Computed values

| compound | symmetry | system | theory | remark | result | experiment |
|---|---|---|---|---|---|---|
| TmCuTe2 | P3m1 | temperature: 300, mass of: Cu, mass: 107.9 | Boltzmann equation in the hybrid HSE06, with Cu's mass set to 107.9 | - | share of the lattice thermal conductivity that is tunnelling between modes at 300 K by the Boltzmann equation in HSE06, with one element's mass changed 3.69 %; share of the heat-carrying phonons' scattering that is by four-phonon collisions at 300 K by the Boltzmann equation in HSE06, with one element's mass changed 12.6 %; free path beyond which half of the heat is carried at 300 K by the Boltzmann equation in HSE06, with one element's mass changed 63.2 nm; lattice thermal conductivity along a at 300 K by the Boltzmann equation in HSE06, with one element's mass changed 2.49 W/(m K); lattice thermal conductivity along b at 300 K by the Boltzmann equation in HSE06, with one element's mass changed 2.49 W/(m K); lattice thermal conductivity along c at 300 K by the Boltzmann equation in HSE06, with one element's mass changed 1.93 W/(m K) | - |
| ZrNb5C6 | C2/m | - | phonons alone in r2SCAN, at 300 K | - | mean free path of electrons at 300 K in r2SCAN, with any correction for spin-orbit coupling 3.5 nm; phonon-limited resistivity at 300 K 28.51 μΩ cm | - |
| Ti3ON | C2/m | - | DFT (r2SCAN) | - | formation energy -1.94 eV/atom | - |
| HfCrB4 | P6/mmm | - | DFT (r2SCAN) | - | shear modulus 217 GPa; Young's modulus 501 GPa | - |
| FeSb2O6 | P42/mnm | - | DFT (r2SCAN) | - | density 6.36 g/cm³; energy above competing phases 16 meV/atom; cohesive energy 4.53 eV/atom; states at Fermi level 0.18 per eV per atom | - |
| Cu3VSe4 (copper vanadium selenide) | P-43m | - | hybrid DFT (HSE06) | - | theoretical band gap 1.73 eV | - |
| NaGd4S5 | Immm | temperature: 300, mass of: S, mass: 128.0 | Boltzmann equation in r2SCAN, with S's mass set to 128 | - | mean width of the phonons, as a share of their frequency, at 300 K by the Boltzmann equation in r2SCAN, with one element's mass changed 1.22 %; share of the lattice thermal conductivity that is tunnelling between modes at 300 K by the Boltzmann equation in r2SCAN, with one element's mass changed 1.20 %; share of the heat-carrying phonons' scattering that is by four-phonon collisions at 300 K by the Boltzmann equation in r2SCAN, with one element's mass changed 9.9 %; free path beyond which half of the heat is carried at 300 K by the Boltzmann equation in r2SCAN, with one element's mass changed 74.3 nm | - |
| Li2CdCl4 | Imma | - | hybrid DFT (HSE06) | - | net magnetic moment 0.00 μB/atom | - |
| HfOS (hafnium oxysulfide) | P213 | - | r2SCAN+rVV10 | - | density 8.28 g/cm³; energy above competing phases -19 meV/atom; cohesive energy 7.06 eV/atom | - |
| SmMnSbO | P4/nmm | - | Boltzmann equation in r2SCAN | without scattering by spins | ratio of the best direction's lattice thermal conductivity to the worst's at 300 K by the Boltzmann equation in r2SCAN 2.53; lattice thermal conductivity in its worst direction at 300 K by the Boltzmann equation in r2SCAN 2.90 W/(m K); mean lattice thermal conductivity in r2SCAN at 300 K 5.85 W/(m K) | - |
| CaMg2UN4 | I4/mmm | - | DFT (r2SCAN) | - | net magnetic moment 0.00 μB/atom | - |
| InTa3O9 | P21/m | temperature: 300 | hybrid DFT (HSE06) | - | lattice thermal conductivity in its best direction at 300 K by the Boltzmann equation in HSE06 3.53 W/(m K); mean lattice thermal conductivity with one isotope of each element at 300 K by the Boltzmann equation in HSE06 2.54 W/(m K); share of the heat-carrying phonons' scattering that is by four-phonon collisions at 300 K by the Boltzmann equation in HSE06 13.1 %; free path beyond which half of the heat is carried at 300 K by the Boltzmann equation in HSE06 4.2 nm; lattice thermal conductivity along a at 300 K by the Boltzmann equation in HSE06 2.21 W/(m K); lattice thermal conductivity along b at 300 K by the Boltzmann equation in HSE06 3.53 W/(m K) | - |
| HfTiW4 | F-43m | - | Ziman's formula (on r2SCAN's electron-phonon coupling, with PBEsol's spin-orbit correction) | - | rise of the phonon-limited resistivity with temperature at 300 K 0.366 % per K | - |
| TaMn3Ni12 | Im-3m | double counting: fixed, bands: r2scan, kelvin: 600 | r2SCAN+DMFT at 600 K with a fixed double counting, paramagnetic, with an assumed rate for phonons | sensitive to the assumed scattering | Seebeck coefficient at 600 K by DMFT 28.7 μV/K | - |
| Ta3MnFe8 | R3m | - | DFT (r2SCAN) | - | shear modulus 112 GPa; Young's modulus 281 GPa | - |
| Pb3GeO5 | P21 | - | DFT (r2SCAN) | - | net magnetic moment 0.00 μB/atom | - |
| Y4Zr3O12 | P-1 | - | Boltzmann equation in r2SCAN | - | share of the lattice thermal conductivity that is tunnelling between modes in r2SCAN at 300 K 9.10 %; ratio of the best direction's lattice thermal conductivity to the worst's at 300 K by the Boltzmann equation in r2SCAN 1.37; lattice thermal conductivity in its worst direction at 300 K by the Boltzmann equation in r2SCAN 5.38 W/(m K); mean width of the phonons, as a share of their frequency, in r2SCAN at 300 K 2.1 %; mean lattice thermal conductivity at 300 K by the Boltzmann equation in r2SCAN 6.37 W/(m K) | - |
| ScRu4Ga3 | Im-3m | - | DFT (r2SCAN) | the magnetic order is undecided | largest atomic moment 0.22 μB; magnetisation 0.09 T; size of the spin polarisation at Fermi level 16 %; lead of parallel spins over the best other order 2 meV per magnetic atom | - |
| Fe2P2O7 (iron(II) diphosphate) | P21/c | - | r2SCAN+U | - | theoretical least direct gap 3.46 eV | - |
| scheelite strontium tungsten oxide | I41/a | - | DFT (r2SCAN) | - | density 6.33 g/cm³; energy above competing phases -118 meV/atom; cohesive energy 6.39 eV/atom | density 6.372 g/cm³ (tetragonal, X-ray) |
| Rb2MgTe2 | Ibam | - | r2SCAN+rVV10 | - | formation energy -1.25 eV/atom | - |
| W2O3I2F2 | C2/m | - | r2SCAN+D4 | - | density 6.73 g/cm³; states at Fermi level 0.245 per eV per atom | - |
| BaSeF | Cmce | temperature: 300 | DFT (r2SCAN) | - | lattice thermal conductivity along c at 300 K by the Boltzmann equation in r2SCAN 1.84 W/(m K) | - |
| Pb7GeO16 | Immm | - | HSEsol | - | volume 12.9 Å³/atom | - |
| NaYMgWO6 | P21 | - | DFT (r2SCAN) | - | density 6.05 g/cm³; energy above competing phases -14 meV/atom; cohesive energy 6.11 eV/atom | - |
| schafarzikite-type MgSb2O4 | - | - | Boltzmann equation in the hybrid HSE06 | - | share of the lattice thermal conductivity that is tunnelling between modes at 300 K by the Boltzmann equation in HSE06 8.14 %; ratio of the best direction's lattice thermal conductivity to the worst's at 300 K by the Boltzmann equation in HSE06 1.88; lattice thermal conductivity in its worst direction at 300 K by the Boltzmann equation in HSE06 3.10 W/(m K); mean width of the phonons, as a share of their frequency, at 300 K by the Boltzmann equation in HSE06 1.98 %; mean lattice thermal conductivity at 300 K by the Boltzmann equation in HSE06 4.01 W/(m K); mean lattice thermal conductivity in HSE06 at 300 K in grains of 20 nm 2.07 W/(m K) | - |
| Pd5Te2 | C2/m | (11-1) surface plane | r2SCAN+rVV10 | perhaps lowered by a distortion | surface energy 1.00 J/m2 | - |
| Zn3Mo2O9 | P21/m | - | r2SCAN+U | - | bulk modulus 52 GPa | - |
| Ag2ZnSnTe4 | I-4 | - | DFT (r2SCAN) | - | density 5.87 g/cm³; energy above competing phases -11 meV/atom; cohesive energy 2.72 eV/atom | - |
| MnPt8 | I4/mmm | (110) surface plane | DFT (r2SCAN) | - | work function 5.55 eV | - |
| Sr2AgIn3 | Cm | - | DFT (r2SCAN) | - | formation energy -0.53 eV/atom | - |
| t-tellurium | - | - | hybrid DFT (HSE06) | - | theoretical band gap 0.60 eV | band gap 0.33 eV |